{"compound": "WMoS2Te2", "space_group": "P3m1", "method": "DFT-LDA", "computed maximum bandgap in the neighbourhood of the Fermi energy [eV]": 0.460, "computed E_LUMO − E_HOMO [eV]": 0.460}
{"compound": "GaAl2N3", "space_group": "P63mc", "system": "Zn substituting for Ga, 1 in 8", "method": "DFT (PBE)", "computed maximum bandgap in the neighbourhood of the Fermi energy [eV]": 2.823, "computed E_LUMO − E_HOMO [eV]": 0.000, "observed": "GaAl2N3 (alloy, P63mc): band gap 4.87 eV (film, optical transmittance and reflectance)"}
{"compound": "wurtzite CdS", "space_group": "P63mc", "system": "P substituting for S, under +0.75% of biaxial strain in the (0001) plane, 1 in 18", "method": "DFT (PBE)", "computed maximum bandgap in the neighbourhood of the Fermi energy [eV]": 0.900, "computed E_LUMO − E_HOMO [eV]": 0.000, "observed": "undoped CdS (P63mc): band gap 2.5 eV (298 K)"}
{"compound": "ZnTe", "space_group": "R3m", "system": "Cl substituting for Te, under +2% of biaxial strain in the (111) plane, 12.5% Cl", "method": "PBE+D3", "computed maximum bandgap in the neighbourhood of the Fermi energy [eV]": 0.453, "computed E_LUMO − E_HOMO [eV]": 0.000, "observed": "undoped ZnTe (cubic, F-43m): band gap 2.26 eV (300 K)"}
{"compound": "BC8 C", "system": "point defect B_C, 1 in every 32 substituted", "method": "DFT (PBEsol)", "computed maximum bandgap in the neighbourhood of the Fermi energy [eV]": 1.877, "computed E_LUMO − E_HOMO [eV]": 0.000, "observed": "undoped C (diamond): band gap 5.47 eV (near room temperature)"}
{"compound": "trigonal AlCu₂InO₄", "space_group": "P3̄m1", "method": "HSEsol", "computed maximum bandgap in the neighbourhood of the Fermi energy [eV]": 2.181, "computed E_LUMO − E_HOMO [eV]": 2.181}
{"compound": "MoS₂", "system": "point defect Ta_Mo in a sheet, 1 in every 12 substituted", "method": "DFT (PBE)", "computed maximum bandgap in the neighbourhood of the Fermi energy [eV]": 1.411, "computed E_LUMO − E_HOMO [eV]": 0.000}
{"compound": "tetragonal CaF₄Sr", "space_group": "P4/mmm", "system": "neutral point defect V_Ca, supercell size: 48 atoms", "method": "hybrid DFT (HSE06)", "computed maximum bandgap in the neighbourhood of the Fermi energy [eV]": 8.557, "computed E_LUMO − E_HOMO [eV]": 0.000, "cell spin magnetic moment [Bohr magnetons]": 2, "largest atomic spin magnetic moment [Bohr magnetons]": 0.203}